ZrTiGe (I4/mmm, tetragonal) | DFT (PBEsol) | ρ(300 K): 35.8 uOhm cm
Hf2CuPdAl2 (C2/m, monoclinic) | DFT (PBEsol) | D(E) averaged from about 0.2 eV below to about 0.2 eV above EF: 1.006 states/eV per atom | G_Hill: 80.34 GPa | VRH Young's modulus: 204.0 GPa | polycrystalline Poisson's ratio ν (Hill average): 0.270 | longitudinal wave speed cL in a polycrystal: 5.032 km/s | transverse sound velocity vt of the polycrystalline aggregate: 2.827 km/s
CuTlI4 (I-4, tetragonal) | PET-OMat-S+D3(BJ) (machine-learned potential) | bulk modulus B0: 14 GPa
MgCd2F6 (P-31m) | r2SCAN meta-GGA (remark: without LO-TO splitting) | top zone-centre optical mode: 461 cm^-1
Ba2NiSeO6 (Fm-3m, cubic) | DFT (PBEsol) (remark: not the ground state) | computed band gap: 0.00 eV
Sn2Si3Ge3 (Pm, monoclinic) | vdW-DF3-opt2 | mixing energy relative to SnGe3 and SnSi3 in the Pmn21 structure: 13.72 meV atom⁻¹
ZrV2S4Se2 (P-3m1, trigonal), -2.25% biaxial strain in the (0001) plane, other dimensions held | rVV10 | nearest-neighbor distance averaged over all atoms: 2.469 Å | shortest V–X distance (X in the first shell): 2.378 Å | d_max from V to its first coordination shell: 2.553 Å
PrCo2B2 (I4/mmm, tetragonal) | PBEsol+U | D(E) averaged from about 0.4 eV below to about 0.4 eV above EF: 0.419 states/eV per atom | near-EF spin polarization: 3.78 % | largest on-site spin moment: 2.008 Bohr magnetons
Ga6P3NSb2 (Cm) | SevenNet-0 (machine-learned potential) | average volume per atom: 21.7 A^3/atom
Mg4AuAg2 (R-3m) | SevenNet-0 (machine-learned potential) | average volume per atom: 20.3 A^3/atom
Ag2CdGeS4 (I-42m, tetragonal), -2% uniaxial strain along [100] | DFT (PBEsol) | average volume per atom: 22.2 A^3/atom
Li3NbO4 (I4/mmm, tetragonal), at 4.5 GPa | HSE06 hybrid DFT | computed band gap: 2.57 eV
BaSiN2 (I-42d, tetragonal), +2.4% biaxial strain in the (110) plane, other dimensions held | G0W0+BSE | BSE refractive index at 589 nm: 2.553
Al2RuPd (Fm-3m, cubic) | r2SCAN meta-GGA (remark: doubtful) | ⟨vF⟩: 5.219 10⁵ m/s
Cd4ZnSeTe4 (R3m, rhombohedral) | r2SCAN meta-GGA | conduction-band effective mass: 0.10 m₀
dehydroxylated pyrophyllite (Al2Si4O11) (P-1) | SevenNet-0+D3(BJ) (machine-learned potential) | average volume per atom: 13.1 A^3/atom [expt.: volume = 13.06 Å³/atom (diffraction)]
c-BN, +0.5% biaxial strain in the (111) plane | DD-RSH-CAM | computed lowest direct band-gap energy E_dir: 11.69 eV [expt.: BN (hexagonal layered, P63/mmc): smallest direct gap = 6.36 eV (film, 300 K, photocurrent excitation spectroscopy)]
SiGe7 (I-42m, tetragonal) | DFT (PBEsol) | average volume per atom: 22.4 A^3/atom
TaPt (P4/nmm) | r2SCAN meta-GGA | D(E) averaged from about 0.2 eV below to about 0.2 eV above EF: 0.426 states/eV per atom | ⟨vF⟩: 6.003 10⁵ m/s
YNi2Ga (R-3m, rhombohedral) | BLYP | average volume per atom: 17.6 A^3/atom
CaMn2As2 (P-3m1), +3% biaxial strain in the (0001) plane | HISS (remark: not the ground state) | net magnetization: 2.00 μB per atom
MgO (R3m, rhombohedral) | HSEsol | computed band gap: 5.22 eV [expt.: MgO (phase not stated): band gap = 7.8 eV (bulk value, approximate)]
Ni2Cu3Al2 (C2/m, monoclinic) | DFT (PBEsol) | transverse sound velocity vt of the polycrystalline aggregate: 2.910 km/s | elastic-constant Debye temperature TD: 428.9 K
Pd2GaSi (P4/mmm) | HSE06 hybrid DFT | computed band gap: 0.00 eV